Calculated properties

PBEsol run on anti-NiAs-type NbN, neutral niobium-site vacancy (V_Nb), 36-atom cell finished: mean outward shift of the defect site's first shell of neighbours = 0.087 Å, largest shift of a host atom = 0.105 Å
PBEsol run on Cd3 S1 Se1 Te1 (P3m1, trigonal), neutral tellurium-on-sulfur antisite (Te_S), under -1.5% of biaxial strain in the (0001) plane (on the ordered crystal's own axes), 24-atom cell finished: mean outward shift of the defect site's first shell of neighbours = 0.202 Å, largest shift of a host atom = 0.346 Å
LDA run on ordered Sn0.25Si0.25Ge0.5(11-20) surface (R3m, rhombohedral), 6.3 Å film, hydrogen-capped (remark: doubtful: it includes the strain energy of another functional's geometry) finished: surface energy relative to the bulk and H2 molecules = 0.097 J/m²
r2SCAN+SOC run on Ru5Rh2 (C2/m) (remark: doubtful: it includes the strain energy of another functional's geometry) finished: formation energy = 0.07 eV per atom
LDA run on S3 Se1 Ta1 W1 (P3m1, trigonal), phosphorus replacing selenium (P_Se) (next to 3 W), 1 in 6 (remark: doubtful: it includes the strain energy of another functional's geometry) finished: substitution energy = 1.25 eV
PBE+D3(BJ) run on S1 Sb1 Sc1 Te2 (R3m, rhombohedral), 2D sheet, 1 layer finished: cleavage energy = 0.65 J/m²
LAK run on rhombohedral perovskite LaAlO3 finished: volume = 11.1 Å³ per atom; vs experimental value: volume = 10.85 Å³/atom (diffraction)
PBEsol run on Ge2SSe, sheet finished: electron affinity = 3.48 eV
PBE+D3(BJ)+U run on Cd1 Hg2 Se6 Zn3 (Cm, monoclinic) (remark: doubtful: the gap is so narrow that the bands may be crossed or inverted) finished: calculated band gap = 0.12 eV
PBEsol run on C15 YAl2, neutral aluminum-site vacancy (V_Al), 24-atom cell finished: mean outward shift of the defect site's first shell of neighbours = -0.035 Å, largest shift of a host atom = 0.039 Å
PBE run on ordered Zr0.5Ti0.5Ge0.5Si1.5(100) surface (C2, monoclinic), 8.7 Å film finished: density of states within about 0.2 eV of the Fermi level = 0.478 states/eV per atom
r2SCAN run on As2Te3 (C2/m) finished: calculated widest gap near the Fermi level = 0.451 eV, calculated gap between filled and empty levels = 0.451 eV; vs experimental value: band gap = 1.0 eV (298 K)
PBE run on Sc2InAl3N6 (Amm2), neutral Sc vacancy (site 1 of 2), 24-atom cell (remark: doubtful: the moment doesn't fit the electron count, so bands are partly filled on this k-mesh) finished: net spin moment of the cell = 1.817 μB, largest spin moment on one atom = 0.391 μB
PBEsol run on Ca2 Cu1 O3 (Immm, orthorhombic) finished: lattice constant a = 3.236 Å, lattice constant b = 3.781 Å, lattice constant c = 12.04 Å, density = 4.323 g/cm³, mean distance to the nearest neighbour = 2.038 Å, shortest distance between two atoms = 1.890 Å; vs experimental value: a = 3.259, b = 3.779, c = 12.239 Å (diffraction, on the paper's own axes), density = 4.21 g/cm³ (single crystal, X-ray density)
revPBE run on ordered In0.5Ga0.5As0.5P0.5 (Pmm2, orthorhombic), neutral gallium-site vacancy (V_Ga) (site 2 of 3), 24-atom cell, from the pure elements (remark: doubtful: it includes the strain energy of another functional's geometry) finished: formation energy = 3.28 eV
PBEsol run on ordered CaSe0.25S0.75 (Pm-3m, cubic) finished: elastic Debye temperature = 421.9 K
r2SCAN run on tetragonal CuZr2(001) surface, 16.6 Å film finished: mean distance to the nearest neighbour = 2.833 Å, distance between the film's outermost nuclei = 14.45 Å, shortest distance between two atoms = 2.805 Å
PBEsol run on ordered SbSn0.75Ge1.25 (P2, monoclinic) finished: density = 7.021 g/cm³, mean distance to the nearest neighbour = 2.859 Å, lattice constant a = 3.064 Å, lattice constant b = 23.82 Å, lattice constant c = 4.192 Å, β of the conventional cell = 111.2 °
PBE run on Ge2 Se1 Sn1 Te2 (P3m1, trigonal), chlorine replacing tellurium (Cl_Te) (3-fold site), 1 in 8 finished: calculated gap between filled and empty levels = 0.000 eV
PBEsol run on B2 C2 Y1 (P4/mbm, tetragonal) finished: volume = 10.0 Å³ per atom
optB86b-vdW run on high-pressure rhombohedral KO3Cl(11-20) surface, 17.1 Å film finished: ionization energy = 6.56 eV
PBEsol run on C1 Ta1, slab model of the (110) surface, about 9 Å thick, with Nb for the outermost Ta finished: mean distance to the nearest neighbour = 2.155 Å, height between the outermost atoms = 7.863 Å, distance from a replaced site to the nearest atom of the rest of the film = 2.088 Å
PBE run on perovskite BaZrS3(001) surface, 7.0 Å film finished: surface energy = 0.43 J/m²
PW91 run on ordered K0.5Na0.5LiSe (P4mm, tetragonal), bromine replacing selenium (Br_Se) (site 1 of 2), 1 in 8 (remark: doubtful: it includes the strain energy of another functional's geometry) finished: substitution energy = 0.98 eV